Computed values

formula; space group; system; theory; remark; result; lab value
FeCd2Ag; P4/mmm; +2% biaxial strain in the (001) plane; r²SCAN; -; "density of states within about 0.2 eV of the Fermi level 0.462 states/eV per atom; mean Fermi velocity 6.433 10⁵ m/s; spin polarisation near the Fermi level -39.81 %; largest spin moment on one atom 3.047 μB; energy relative to the unstrained cell 1.510 meV/atom; mean in-plane stress, positive in tension 0.689 GPa"; -
Cu1 Ti2 W1; Fm-3m; -; MS-B86bl; -; "density of states within about 0.2 eV of the Fermi level 0.754 states/eV per atom; mean Fermi velocity 3.725 10⁵ m/s"; -
Ag5 Rb1; P6/mmm; -; AM05; doubtful; density of states within about 0.2 eV of the Fermi level 0.243 states/eV per atom; -
Ru1 Ti2 Zr1; P4mm; -; rev-vdW-DF2; -; "density of states within about 0.2 eV of the Fermi level 1.282 states/eV per atom; mean Fermi velocity 2.761 10⁵ m/s"; -
Ba1 Co2 Zr1; P4/mmm; -; GGA-PBEsol; -; "density of states within about 0.2 eV of the Fermi level 0.848 states/eV per atom; mean Fermi velocity 2.038 10⁵ m/s; spin polarisation near the Fermi level -25.50 %; largest spin moment on one atom 0.306 μB"; -
Cu1 Ga1 Mg1 Sr1; R3m; -; r²SCAN; -; "density of states within about 0.2 eV of the Fermi level 0.558 states/eV per atom; Drude plasma energy (mean over directions) 4.725 eV; Drude plasma energy (in the basal plane) 5.350 eV; Drude plasma energy (along c) 3.120 eV; resistivity times mean free path, ρλ (mean over directions) 14.88 10⁻¹⁶ Ω m²; resistivity times mean free path, ρλ (in the basal plane) 12.04 10⁻¹⁶ Ω m²"; -
Au1 Mo1 V2; P4/mmm; -; r²SCAN; -; "density of states within about 0.2 eV of the Fermi level 1.072 states/eV per atom; mean Fermi velocity 2.733 10⁵ m/s; Drude plasma energy (mean over directions) 4.491 eV; Drude plasma energy (in the basal plane) 4.468 eV; Drude plasma energy (along c) 4.537 eV; resistivity times mean free path, ρλ (mean over directions) 8.274 10⁻¹⁶ Ω m²"; -
ZrBiSe; Immm; -; r²SCAN; -; density of states within about 0.2 eV of the Fermi level 0.231 states/eV per atom; -
Ca1 Ga1 Ir1 Mg1; R3m; -; HSE; -; "density of states within about 0.2 eV of the Fermi level 0.535 states/eV per atom; mean Fermi velocity 5.081 10⁵ m/s"; -
Al2 Ni1 Pt1; I-4m2; -; TPSS; -; "density of states within about 0.2 eV of the Fermi level 0.238 states/eV per atom; mean Fermi velocity 7.757 10⁵ m/s"; -
fcc palladium; -; -; GGA-PBEsol; -; "density of states within about 0.2 eV of the Fermi level 2.217 states/eV per atom; mean Fermi velocity 2.952 10⁵ m/s; shear modulus (Hill average) 53.68 GPa; Young's modulus (Hill average) 148.1 GPa; elastic constant C11 246.4 GPa; elastic constant C12 183.9 GPa"; shear modulus = 44.1 GPa (polycrystal, 293 K), Young's modulus = 121 GPa, C11 = 227 GPa (single crystal), C12 = 173 GPa (single crystal, 298 K)
D019 Fe3Sn; -; shear strain of +1.8% between the [11-20] and [0001] directions; r²SCAN; -; "density of states within about 0.2 eV of the Fermi level 0.533 states/eV per atom; spin polarisation near the Fermi level -31.80 %; largest spin moment on one atom 2.794 μB; energy relative to the unstrained cell 0.739 meV/atom; shear stress 0.888 GPa"; unstrained Fe3Sn (D0_19, P63/mmc): ordered moment = 2.27 μB (for Fe, 77 K)
F6 Na1 Rb1 Zn1; P312; with the lattice vectors of RbNaHgF6; GGA-PBEsol; doubtful: two programs disagree under PBEsol; density of states within about 0.2 eV of the Fermi level 1.935 states/eV per atom; -
Co1 Rh2 Sb1; I4/mmm; -; PBEsol+SOC; -; "density of states within about 0.2 eV of the Fermi level 0.618 states/eV per atom; largest spin moment on one atom 1.626 μB; largest orbital moment on one atom, in size 0.145 μB"; ordered moment = 2.24 μB (tetragonal D022 Heusler, single crystal, for Co, 10 K, single-crystal neutron diffraction)
Cd1 Se1 Sn1 Te1; Pmc21; with the lattice vectors of SnGeSeTe; SCAN+rVV10; -; density of states within about 0.2 eV of the Fermi level 0.122 states/eV per atom; -
1T-niobium diselenide; -; shear strain of +1.8% between the [11-20] and [0001] directions; DFT-LDA; -; "density of states within about 0.2 eV of the Fermi level 0.640 states/eV per atom; mean Fermi velocity 4.341 10⁵ m/s"; -